DFT results

| Formula | Space group | Case | Method | Remark | Result | experiment |
|---|---|---|---|---|---|---|
| Ba2SrPd | Immm | (010) surface, 12.1 Å film | HSE06 hybrid DFT | - | calculated band gap 0.00 eV | - |
| Ti3Sn | Pm-3m | bismuth on the titanium site, 1/24 substitution | r2SCAN meta-GGA | - | substitution energy 0.92 eV | - |
| Ta2Pb2Se3S | Cm | - | MACE-MPA-0 (machine-learned potential) | - | volume 24.3 Å³ per atom | - |
| EuRh2Ge2 | I4/mmm | (100) slab, 6.2 Å thick | MACE-MPA-0 (machine-learned potential) | - | surface energy 1.24 J/m² | - |
| ordered Cd0.2Zn0.8Te | I-4 | neutral zinc vacancy defect, 30-atom simulation cell | DFT-LDA | - | calculated widest gap near the Fermi level 1.091 eV; calculated gap between filled and empty levels 0.000 eV | - |
| ordered Hf0.5Ti0.5S2 | Imma | - | mBJ | - | mean electron mass 0.45 electron masses | - |
| YPd5Te | P4/mmm | lanthanum on the yttrium site, 1/4 substitution | SCAN+rVV10 | doubtful: it includes the strain energy of another functional's geometry | substitution energy 0.63 eV | - |
| K3NbO2SeS | Cm | - | DSH | - | calculated band gap 5.45 eV | - |
| ordered WS1.5Te0.25Se0.25 | Pm | - | BEEF-vdW | - | volume 20.8 Å³ per atom | - |
| Co4Pd | R-3m | (10-11) slab, 6.6 Å thick | optPBE-vdW | doubtful: it includes the strain energy of another functional's geometry | surface energy 2.17 J/m² | - |
| CrNi6Sb | P4/mmm | neutral nickel vacancy defect (next to 4 Cr and 8 Ni), 32-atom simulation cell | DFT (PBEsol) | - | density of states within about 0.4 eV of the Fermi level 1.036 states/eV per atom; spin polarisation near the Fermi level 36.64 %; net spin moment of the cell 8.942 μB; largest spin moment on one atom 1.876 μB | - |
| MnAu5Cu | P4/mmm | neutral Cu vacancy, 28-atom cell | vdW-DF-cx | - | density of states within about 0.4 eV of the Fermi level 0.326 states/eV per atom; spin polarisation near the Fermi level -18.47 %; net spin moment of the cell 18.66 μB; largest spin moment on one atom 4.208 μB | - |
| Ba2MgSeO6 | Fm-3m | (110) slab, 11.2 Å thick | r2SCAN meta-GGA | - | electron affinity 4.22 eV | - |
| YRu4P12 | Im-3 | - | r2SCAN meta-GGA | - | lattice constant a 8.045 Å; density 5.516 g/cm³; mean distance to the nearest neighbour 2.353 Å; mean distance from P to its 4 nearest neighbours 2.324 Å | a = 8.03 Å |
| Mn2Fe2Co2SnSi | P-4m2 | - | HSE06 hybrid DFT | doubtful | volume 13.9 Å³ per atom | - |
| Mo4S5Se2Te | Pm | sheet, 2 layers | r2SCAN+D3(BJ) | - | calculated smallest direct gap 1.115 eV | - |